When Cu3Au-type Pt₃Ti (-3% uniaxial strain along [110]) is calculated with PBEsol+D3(BJ), the volume is 14.2 Å^3/atom. Experiment gives unstrained Pt3Ti (Pm-3m) a volume of 14.80 Å³/atom (diffraction).
When AlCuTi₂ (P2₁/m) (+2.4% uniaxial strain along [100]) is calculated with PBEsol, the volume is 15.1 Å^3/atom.
When gamma-PbGe₄O₉ (+3.6% uniaxial strain along [100], other dimensions held) is calculated with OFR2, the electron band mass is 1.43 m_e.
We ran HSE06 on Ga₃Np (P4/mmm) (+1.5% uniaxial strain along [110]) (remark: not the ground state) and found that its calculated electronic band gap is 0.00 eV.
We ran r2SCAN on Mn₆S₄SeTe (Cm) (+0.5% uniaxial strain along [001]) (remark: not the ground state) and found that its total magnetic moment per atom is 2.50 μ_B/atom.
We ran r2SCAN on H4Pb2CuO4Cl2 (P4mm) and found that its largest atomic spin magnetic moment is 0.671 μ_B and its median energy of optical transitions is 7.397 eV.
We ran PBEsol on Pt7Ni (Fm-3m) (spins alternating (001) planes) and found that its volumetric mass density is 20.31 g/cc and its average nearest-neighbor distance is 2.737 Å.
We ran r2SCAN on NbRb₃CO₈ (Cm) and found that its calculated Eg^dir is 4.142 eV.
When ordered Sn₀.₅Ge₀.₅O₂ (Cm) is calculated with LAK, the heat of formation is -1.75 eV/atom.
We ran SevenNet-l3i5 (machine-learned potential) on ordered Zr₀.₇₅Ti₀.₂₅Bi (P3m1) and found that its volume is 25.8 Å^3/atom.
When ordered Mg₀.₅Zn₀.₅S (P4̄m2) (-0.75% biaxial strain in the (001) plane) is calculated with DD-r²SCANH, the calculated Eg^dir is 4.587 eV.
We ran HSE06 on TiLa₄AsTe₂ (P2/m) (remark: doubtful: it includes the strain energy of another functional's geometry) and found that its heat of formation is -1.12 eV/atom.
When Al₂Mn₃B₂ (Cmmm) (spins alternating (001) planes) is calculated with PBEsol, the total magnetic moment per atom is 0.00 μ_B/atom.
We ran PBEsol+DMFT on MnZrTe₄ (P3̄m1) and found that its largest persistent d-electron local moment in the paramagnet is 3.213 μ_B and its highest instantaneous on-site magnetic moment of the d electrons is 3.423 μ_B.
We ran PBEsol on Ru₈Si (I4/mmm) (+2.4% uniaxial strain along [110], other dimensions held) and found that its calculated electronic band gap is 0.00 eV.
When RhReSr₂O₆ (R3̄) is calculated with CHGNet 0.3.0 (machine-learned potential), the volume is 12.6 Å^3/atom.
When GaAlAg₂O₄ (R3̄m) is calculated with r²SCAN+D3(BJ)-ATM, the heat of formation is -1.81 eV/atom.
When ordered La₃In₀.₅Ga₀.₅ (P6̄m2) (at 3 GPa) is calculated with MS2, the calculated electronic band gap is 0.00 eV.
We ran HSE06 on In₂Bi₂BaO₇ (R32) and found that its volume is 21.3 Å^3/atom.
We ran HSE06 on PtCoMg₄Ba₂ (Amm2) (Amm2 order with 44% unlike pairs) (remark: doubtful: it includes the strain energy of another functional's geometry) and found that its total energy minus that of the Amm2 configuration in which 67% of pairs are unlike is 2.532 meV/atom.
We ran TM on RhCu5 (C2/m) and found that its N(E) within ~0.2 eV of EF is 0.501 states/eV per atom.
When Ca₃BaGe₄O₁₂ (Pm) is calculated with rigid-ion Morse (force field) (remark: doubtful), the bulk modulus B0 is 206 GPa.
We ran r2SCAN on ordered FeAl₁.₅Ga₀.₅ (Fd3̄m) and found that its N(E) within ~0.4 eV of EF is 0.623 states/eV per atom.
We ran PBEsol+DMFT on CsCl-type AlRu (+3% shear strain between [001] and [110]) and found that its calculated electronic band gap is 0.00 eV. As measured, unstrained AlRu (Pm-3m) has a band gap of 0 eV (metallic, no gap).
We ran PBEsol on CdSr₂H₆ (P3̄m1) and found that its bulk modulus B0 is 51 GPa.
When ordered MgS₀.₂₅Se₀.₇₅ (Amm2) (+3.6% biaxial strain in the (001) plane) is calculated with DD-r²SCANH, the calculated Eg^dir is 4.279 eV.
When Li2ZnTi3O8 (P213) (-1.6% biaxial strain in the (001) plane) is calculated with PBEsol, the energy relative to the unstrained structure is 2.965 meV/atom and the average in-plane normal stress (+ tensile, − compressive) is -2.956 GPa.
We ran WC on ScAlO3 (P63/mmc) and found that its harmonic mean of the directional hole effective masses is 0.842 m_e.
We ran PBEsol on Mo₃V₄ (I4/mmm) and found that its N(E) within ~0.2 eV of EF is 0.927 states/eV per atom.
When Ni₅PtMn₄ (C2/m) is calculated with PBEsol, the average nearest-neighbor distance at the 12-coordinate Mn site is 2.578 Å.
When Sn₂Li₂La₃ (Immm) (+2.4% biaxial strain in the (001) plane) is calculated with vdW-DF2, the N(E) within ~0.2 eV of EF is 0.990 states/eV per atom.
When Al₂In₂Li₄Se₃S₅ (P1) is calculated with PBEsol, the volume is 22.1 Å^3/atom.